First-principles data

[SCAN+rVV10] CuNiCo in P4/nmm: total magnetic moment per atom = 0.78 μB/atom
[HSE06] AgSnSb in F-43m: calculated E_LUMO − E_HOMO = 0.000 eV
[r2SCAN+rVV10] MoNb (311) in Fd-3m, thickness t = 7.7 Å: N(E) within ~0.2 eV of E_F = 0.954 states/eV per atom
[r²SCAN] CaSr2NAs in Imma, sulfur-on-arsenic substitution, substituted fraction x = 1/6 (remark: doubtful): net spin magnetic moment per cell = 0.105 Bohr magnetons, maximum site-projected spin moment = 0.003 Bohr magnetons
[BEEF-vdW] WMoZr8Ge6 in I-42m: N(E) within ~0.4 eV of E_F = 0.631 states/eV per atom
[MACE-MPA-0 (machine-learned potential)] Zn7S4Se3 in Cm, Cd substituting for Zn (site 4 of 7), 1 in 14: substitution energy E_sub = 0.48 eV
[PBEsol] L12 Rh3V, yttrium-on-vanadium substitution, substituted fraction x = 1/8: N(E) within ~0.4 eV of E_F = 0.740 states/eV per atom
[HSE06] CuBSe2 (010) in Pna2_1, thickness t = 3.7 Å: E_vac − E_VBM = 5.79 eV
[r²SCAN] Ga3Pd2RhSc3 in P-62m: atomic volume = 17.0 Å^3/atom
[PBEsol] BiLa4AsSe2 in P2/m, neutral bismuth self-interstitial, 32-atom cell, chemical potentials of the pure elements: defect formation enthalpy ΔH_f = 2.78 eV
[r²SCAN] Ti3B4 (010) in Immm, thickness t = 6.5 Å: N(E) within ~0.2 eV of E_F = 0.652 states/eV per atom
[LDA] wolframite-type nickel molybdate (remark: not the ground state): maximum site-projected spin moment = 1.448 Bohr magnetons [lab value: NiMoO4 (C2/m): ordered moment 1.45 μB (for Ni, 1.5 K, neutron powder diffraction)]
[r²SCAN] MnMg3O4 (100) in I4/mmm, thickness t = 8.5 Å (remark: not the ground state): maximum site-projected spin moment = 4.327 Bohr magnetons
[MACE-MPA-0 (machine-learned potential)] SnHfZn2O6 in P2_1/c: bulk modulus = 177 GPa
[HSE06] Pt5Ni4, (001) film, about 8 Å thick ({210} on the underlying cubic axes), with Ir for the outermost Ni: N(E) within ~0.2 eV of E_F = 0.591 states/eV per atom, spin polarization around the Fermi energy = -1.85 %, maximum site-projected spin moment = 1.345 Bohr magnetons
[HSE06] AuRhO2 in P63/mmc, (10-10) surface, 8.0 Å film: surface energy σ = 1.14 J m⁻²